compound; symmetry; system; measured; theory; remark; net moment [μB per atom]
FeOCl; -; two-dimensional structure; -; GGA-PBEsol; "not the ground state; doubtful"; 1.3
NbTi3O8; C222, No. 21; +1% biaxial strain in (001), no Poisson relaxation; -; GGA-PBE; -; 0.0
MnCo3; Pm-3m, No. 221; at the lattice parameters of TiCo3; unstrained Co0.75Mn0.25 (alloy, Fm-3m): saturation moment per atom 0.5 μB (magnetisation); GGA-PBEsol; -; 1.7
SnVMoSe6; P3m1; -; -; r2SCAN+rVV10; -; 0.1
cubic SrMnO3; -; at a pressure of 4.5 GPa; -; GGA-PBEsol; -; 0.6
Os4HgPb; P-6m2, No. 187; -; -; GGA-PBEsol; -; 0.3
Bi2RuFeO6; R3, No. 146; +1.6% axial strain along [0001] at fixed cross-section; -; GGA-PBEsol; -; 0.4
Dy2O2Te; I4/mmm, No. 139; under biaxial strain of +0.75% in the (001) plane; -; GGA-PBE; -; 2.0
Lu2CrAl8; P4/mmm, No. 123; -; -; GGA-PBE; -; 0.0
Heusler FeCo2Ge; Fm-3m; -; saturation moment per atom 1.42 μB (polycrystal, saturation magnetisation at 5 K); vdW-DF-cx; -; 1.3
Nb2MoWFe8; P3m1, No. 156; at the lattice parameters of Hf2MoWFe8; -; GGA-PBEsol; doubtful; 0.3
triphylite (LiFePO4); -; under biaxial strain of +1% in the (001) plane; unstrained LiFePO4 (orthorhombic olivine, Pnma): saturation moment per atom 0.6286 μB (single crystal, in a saturating field, 5 K, pulsed-field magnetization); LAK; -; 0.6
Gd2Pd2Pb; P4/mbm, No. 127; -; -; LDA (VWN); -; 2.8
MnCo4Ni3; P-4m2, No. 115; +2% [001] uniaxial strain; -; GGA-PBE; -; 1.4
K2ReBr6; Fm-3m, No. 225; at the lattice parameters of K2ReCl6; -; r2SCAN meta-GGA; -; 0.3
CaCu5-type LaCo5; P6/mmm; +2% biaxial strain in the (0001) plane, other dimensions held; unstrained LaCo5 (CaCu5 type, P6/mmm): saturation moment per atom 1.18 μB (4.2 K); GGA-PBE; -; 1.2
Fe2Co3Pt3; R-3m, No. 166; -; -; GGA-PBEsol; -; 1.5
Na2CuF4; P21/c, No. 14; -; -; r2SCAN+D3(BJ); -; 0.1
MgFe3Hg3O8; C2/m, No. 12; -; -; r2SCAN meta-GGA; -; 0.3
Fe6PdNi; P4/mmm; -3% biaxial strain in the (001) plane; -; optB88-vdW; -; 2.0
MnNi3F8; P2/m, No. 10; under biaxial strain of -0.8% in the (001) plane; -; GGA-PBEsol; -; 0.2
LaMnSO6; C2/c, No. 15; -; -; r2SCAN meta-GGA; -; 0.4
Eu2SiS4; P21/m; -; -; PBE+U; -; 2.0
GdScF6; P-3m1, No. 164; -; -; GGA-PBE; -; 0.9
MnBr2; -; two-dimensional structure; -; LDA (VWN); -; 1.7
Pb2TiVS6; Pmm2, No. 25; -; -; DFT-LDA; -; 0.1
AuMnSb; P4/nmm, No. 129; -; -; DFT-LDA; -; 1.1
AgCo2Ni; Pmm2, No. 25; at the lattice parameters of RhCo2Ni; -; vdW-DF-C09; -; 0.9
MoCr3O8; Cmmm; at 1.5 GPa; -; GGA-PBE; -; 0.7
Mn2HfTiO6; R3, No. 146; under biaxial strain of -0.5% in the (0001) plane; -; GGA-PBEsol; -; 0.0
Cr3Mn3Zn2C2; P4mm, No. 99; -; -; GGA-PBEsol; -; 0.5
Pd2PtNi5; Cmmm, No. 65; at the lattice parameters of Fe2PtNi5; -; GGA-PBEsol; -; 0.5